Compound	Symmetry	System	expt.	Method	Remark	Work function [eV]
PtRu (100) surface	Pmn2<sub>1</sub>, #31	8.2 Å film	-	r2SCAN	-	4.96
TiHf<sub>2</sub>CN<sub>2</sub> (010) surface	Imm2, #44	9.0 Å film	-	r2SCAN	-	2.62
Hg<sub>2</sub>As<sub>3</sub>I (001) surface	C2/c, #15	12.5 Å film	-	PBEsol	-	4.48
WTaN<sub>2</sub> (11-20) surface	P-6m2, #187	4.4 Å film	-	r2SCAN	-	4.04
rock-salt cadmium sulphide (110) surface	Fm-3m, #225	17.2 Å film	CdS (P63mc): work function 5.01 eV	PBE	-	4.99
PdPtSi<sub>2</sub> (010) surface	Pmn2<sub>1</sub>, #31	5.6 Å film	-	PBE	-	4.94
WN (tungsten mononitride)	P6<sub>3</sub>mc, #186	(10-10)-oriented surface, 10.1 Å film	WN (phase not stated): work function 5 eV (capacitor top electrode material)	PBE	-	4.84
ZrN (zirconium mononitride)	-	thin film exposing the (10-10) face, about 8 Å thick, with Nb for the outermost Zr	-	LDA	-	3.82
ZrBaTe<sub>6</sub>	Amm2, #38	2D form, 1 layer	-	LDA	doubtful	4.56
body-centered cubic niobium metal (110) surface	-	11.5 Å film	work function 4.63 eV ((110) face)	LDA	-	4.78
BaIn4	I4/mmm	(100) surface, 7.4 Å film	-	r2SCAN	-	3.88
Li2PdGa	F-43m	(110) surface, 6.4 Å film	-	PBEsol	-	3.65
MnP-type PtGe	Pnma	(001) surface, 9.2 Å film	-	PBE	-	4.63
NiSi (nickel monosilicide)	Pmmn, #59	(100)-oriented surface, 4.4 Å film	NiSi (Pnma): work function 4.82 eV	r2SCAN	doubtful	4.69
CoFeSi<sub>4</sub> (11-20) surface	R-3m, #166	7.5 Å film	-	PBEsol	doubtful	4.90
FeHfSe (110) surface	F-43m, #216	10.1 Å film	-	PBE	doubtful	3.66
BiMg	-	thin film exposing the (11-20) face, about 9 Å thick, with Cd for the outermost Mg	-	PBE	-	3.81
Nb<sub>4</sub>CN (010) surface	P2<sub>1</sub>/m, #11	4.7 Å film	-	PBEsol	-	3.53
GeSb<sub>2</sub>S<sub>2</sub>Te<sub>2</sub>	R3m, #160	2D form, 2 layers	-	rev-vdW-DF2	doubtful	5.18
rock-salt hafnium mononitride (001) surface	Fm-3m, #225	18.2 Å film	HfN (Fm-3m): work function 3.7 eV	rev-vdW-DF2	-	2.71
Hg<sub>2</sub>K	-	thin film exposing the (110) face, about 9 Å thick	-	LDA	-	3.16
MoSTe	-	Sb substituting for Te in a sheet, 25% Sb	-	PBE	doubtful	5.56
RuNi (11-20) surface	R-3m, #166	6.6 Å film	-	PBE	-	4.60
TaNbS<sub>2</sub>Se<sub>2</sub>	-	2D form	-	PBEsol	-	5.80